Ti2CO in No. 166 by DFT (PBEsol) => E_f -1.89 eV atom⁻¹
Cu3Pt in No. 187 by PET-OMat-S (machine-learned potential) => E_f -0.06 eV atom⁻¹; vs experimental value: Cu3Pt (Pm-3m): formation enthalpy -43.19 kJ/mol (powder, direct synthesis calorimetry)
TiWAlC in P63mc by r2SCAN meta-GGA => E_f -0.53 eV atom⁻¹
AuCs2SbCl6 in No. 225 by r2SCAN meta-GGA => E_f -1.37 eV atom⁻¹
ZrTiHf2N4 in I-4m2 by revPBE (remark: doubtful: it includes the strain energy of another functional's geometry) => E_f -1.75 eV atom⁻¹
Nb2Ta in No. 139 by r2SCAN meta-GGA => E_f 0.00 eV atom⁻¹
ScB2C2 in P4/mbm by PET-OMAD-S (machine-learned potential) => E_f -0.42 eV atom⁻¹
h-Al2Ti by DFT (PBEsol) => E_f -0.44 eV atom⁻¹
cubic V3Si by DFT (PBE) => E_f -0.46 eV atom⁻¹; vs experimental value: formation enthalpy -163 kJ/mol (give or take 0.018, at 298.15 K, by fluorine combustion calorimetry)
InPS4 in I-4 by PET-MAD-S 1.6 (machine-learned potential) => E_f -0.53 eV atom⁻¹
ordered Cd0.5Hg0.5Te in No. 156 by DFT (PBEsol) => E_f -0.25 eV atom⁻¹
L12 InPt3 by DFT (PBE) => E_f -0.36 eV atom⁻¹